DFT results

r2SCAN run on monoclinic FeIrSe4 (space group P21/c, #14) finished: maximum spin moment within an atomic sphere = 2.97 μ_B, splitting between spin-up and spin-down bands averaged over the top 1 eV of filled states = 0.080 eV, mean spin splitting ⟨ΔE_s⟩ of the empty bands (lowest 1 eV) = 0.069 eV, maximum current spin polarization = 11 %, energy of the lowest competing magnetic order relative to the lowest altermagnetic order = 8.9 meV per magnetic atom
r2SCAN run on tetragonal Cr2RhPt (space group I-4m2, #119) finished: maximum spin moment within an atomic sphere = 2.92 μ_B
r2SCAN+U run on monoclinic Tl2Cu(CO3)2 (space group P21/c, #14) finished: maximum spin moment within an atomic sphere = 0.69 μ_B, energy of the lowest competing magnetic order relative to the lowest altermagnetic order = -4.4 meV per magnetic atom
r2SCAN run on trigonal SrMgCo2Ge2 (space group P-3m1, #164) finished: maximum spin moment within an atomic sphere = 1.31 μ_B
r2SCAN run on tetragonal Ta4MoFe (space group P4/mmm, #123) finished: maximum spin moment within an atomic sphere = 1.64 μ_B
r2SCAN run on tetragonal K2MnH5 (space group P4/mmm, #123) finished: maximum spin moment within an atomic sphere = 2.83 μ_B
r2SCAN run on monoclinic Cs5OsO6 (space group C2/m, #12) finished: maximum spin moment within an atomic sphere = 0.41 μ_B
r2SCAN run on Ba7Ir6O19 (space group C2/m) finished: maximum spin moment within an atomic sphere = 0.28 μ_B
r2SCAN run on tetragonal Sc2MgMnC (space group P4/mmm, #123) finished: maximum spin moment within an atomic sphere = 2.97 μ_B
r2SCAN run on Mg2Rh3O8 (space group C2/m) finished: maximum spin moment within an atomic sphere = 0.53 μ_B
r2SCAN run on Mn2Fe(CN)6 (space group P-31m) finished: maximum spin moment within an atomic sphere = 4.22 μ_B
r2SCAN run on monoclinic Mn2Zn3Ga (space group C2/m, #12) finished: maximum spin moment within an atomic sphere = 3.79 μ_B
r2SCAN run on orthorhombic VMoPt4 (space group Pmmm, #47) finished: maximum spin moment within an atomic sphere = 1.16 μ_B
r2SCAN run on orthorhombic HfFe2Si2 (space group Pbcm, #57) finished: maximum spin moment within an atomic sphere = 2.11 μ_B, energy of the lowest competing magnetic order relative to the lowest altermagnetic order = -18 meV per magnetic atom
r2SCAN+U run on monoclinic BaFeP2O7 (space group P21/c, #14) finished: maximum spin moment within an atomic sphere = 3.41 μ_B, energy of the lowest competing magnetic order relative to the lowest altermagnetic order = -0.8 meV per magnetic atom
r2SCAN+U+rVV10 run on monoclinic CuBr2 (space group C2/m, #12) finished: maximum spin moment within an atomic sphere = 0.47 μ_B; vs experimental value: ordered moment = 0.39 μB (for Cu, at 1.8 K, by neutron diffraction, on a powder)
r2SCAN run on Mn5Ru (space group C2/m) finished: maximum spin moment within an atomic sphere = 3.73 μ_B
r2SCAN run on orthorhombic Ti2Co2In (space group Immm, #71) finished: maximum spin moment within an atomic sphere = 1.20 μ_B
r2SCAN run on tetragonal Ba2CoPtN (space group P4/mmm, #123) finished: maximum spin moment within an atomic sphere = 1.40 μ_B
r2SCAN run on tetragonal Mn2Al3 (space group I4/mmm, #139) finished: maximum spin moment within an atomic sphere = 3.07 μ_B
r2SCAN run on hexagonal ZrCo6As4 (space group P-6m2, #187) finished: maximum spin moment within an atomic sphere = 1.01 μ_B
r2SCAN+U run on rhombohedral CdNiGa4O8 (space group R3m, #160) finished: maximum spin moment within an atomic sphere = 1.67 μ_B
r2SCAN run on tetragonal CoPd2Al3 (space group P4/mmm, #123) finished: maximum spin moment within an atomic sphere = 1.03 μ_B
r2SCAN+U+rVV10 run on monoclinic CsRbCoBr4 (space group P21/m, #11) finished: maximum spin moment within an atomic sphere = 2.58 μ_B
r2SCAN run on cubic Mn3Ge (space group Pm-3n, #223) finished: maximum spin moment within an atomic sphere = 3.28 μ_B; vs experimental value: Mn3Ge (hexagonal, P63/mmc): ordered moment = 2 μB (for Mn, neutron diffraction)
r2SCAN run on cubic Fe2CrSi (space group Fm-3m, #225) finished: maximum spin moment within an atomic sphere = 2.00 μ_B
r2SCAN run on Ti2Sb (space group I4/mmm) finished: maximum spin moment within an atomic sphere = 0.62 μ_B
r2SCAN run on hexagonal Hf3Zr3MnSb2 (space group P-62m, #189) finished: maximum spin moment within an atomic sphere = 2.77 μ_B
r2SCAN run on rhombohedral Hf2CrFe3 (space group R-3m, #166) finished: maximum spin moment within an atomic sphere = 2.28 μ_B
r2SCAN run on monoclinic Na3Cd2NpS6 (space group C2/m, #12) finished: maximum spin moment within an atomic sphere = 2.40 μ_B
r2SCAN run on orthorhombic CoRh5Ir6 (space group Immm, #71) finished: maximum spin moment within an atomic sphere = 2.06 μ_B
r2SCAN run on monoclinic Ba2RuO2Se2 (space group C2/m, #12) finished: maximum spin moment within an atomic sphere = 1.11 μ_B